Calculated properties

## Ga5N3P2 (space group R3m)
HSE06 results
volume: 14.7 Å³/atom

## Mg3Hf2TiIr3Al3 (space group Imm2), -0.75% biaxial strain in the (001) plane
PBEsol results
volume: 15.6 Å³/atom

## CuNiV (space group P-6m2)
r²SCAN results
energy of formation: 0.05 eV/atom

## Rb2S4SnSr (space group I-42m), lattice parameters set to K2SrSnS4 values
HSEsol results
theoretical band gap: 3.37 eV

## BaCaGe4Se10 (space group P1)
PBEsol results
shear modulus (Hill average): 13.68 GPa
Young's modulus (Hill average): 35.57 GPa
Poisson's ratio (Hill average): 0.300
longitudinal speed of sound in a polycrystal: 3.128 km/s
transverse speed of sound in a polycrystal: 1.672 km/s

## F5K2Mo (space group P4/mmm)
r²SCAN results
remark: not the ground state; doubtful: two programs disagree under PBEsol
net moment: 0.38 μB/atom

## GeIn2S6Si (space group Cm)
MACE-MPA-0+D3(BJ) (machine-learned potential) results
bulk modulus: 36 GPa

## CoFe3Pd2 (space group P4/mmm)
PBEsol+DMFT results
largest lasting moment of a d shell in the paramagnet: 2.738 μB
largest instantaneous moment of a d shell: 2.897 μB

## HfNiPdPt (space group Pmmm)
r²SCAN results
electron-phonon coupling constant λ: 0.052
electrons' mean free path at 300 K: 62.29 nm

## CdMgTe5Zn3 (space group Imm2)
PBEsol results
volume: 30.2 Å³/atom

## GeSi (space group Fmmm), under 3 GPa pressure
Tersoff (force field) results
remark: doubtful: it relaxed to a cell whose proportions differ from the given one's by over 8%; without LO-TO splitting
top optical phonon: 555 cm-1
lab value: Si0.5Ge0.5 (diamond-type random alloy, Fd-3m): highest zone-centre phonon 490 cm⁻¹ (film, 300 K, Raman scattering)

## Al3MoRu4 (space group P4/mmm)
r²SCAN results
lattice constant a: 4.255 Å
lattice constant c: 6.028 Å
density: 8.844 g/cm³
mean distance to the nearest neighbour: 2.605 Å

## Hg2InKSe4 (space group I222)
PBEsol results
energy of formation: -0.53 eV/atom

## As4HgSr4Zn3 (space group P1)
PBEsol results
volume: 25.3 Å³/atom

## S2SeTe2Zn5 (space group R3m), uniaxially strained by +1.5% along [1-100]
GW (G0W0 from PBEsol) results
theoretical smallest direct gap: 1.146 eV

## LaYPtGe (space group Amm2)
HSE06 results
bulk modulus: 82 GPa

## CoGa5LaNi (space group Imm2)
r²SCAN results
volume: 16.8 Å³/atom

## Au4BrClK6 (space group I4/mmm)
r²SCAN results
volume: 30.0 Å³/atom

## red lead (Pb3O4) (space group Pbam)
LAK results
remark: doubtful: it includes the strain energy of another functional's geometry
energy of formation: -1.23 eV/atom
lab value: Pb3O4 (red lead, P42/mbc): formation enthalpy -171.7 kcal/mol, or -1.064 eV/atom (298 K)

## In4S3Se (space group Cm), -0.5% (100) biaxial strain
rVV10 results
energy relative to the unstrained cell: 0.349 meV/atom
mean in-plane stress, positive in tension: -0.396 GPa

## barium hexafluorozirconate (BaZrF6) (space group Fm-3m)
evGW0@r2SCAN results
theoretical band gap: 11.23 eV

## Ba3In2O6 (space group I4/mmm), uniaxially strained by -1% along [110]
r2SCAN50 results
theoretical band gap: 5.17 eV
lab value: unstrained Ba3In2O6 (tetragonal, I4/mmm): band gap 2.8 eV (powder)

## S4TiZr (space group P-3m1), -1.5% (0001) biaxial strain
rev-vdW-DF2 results
volume: 20.2 Å³/atom

## SSeTeZn3 (space group Cm)
HSE06 results
theoretical band gap: 2.12 eV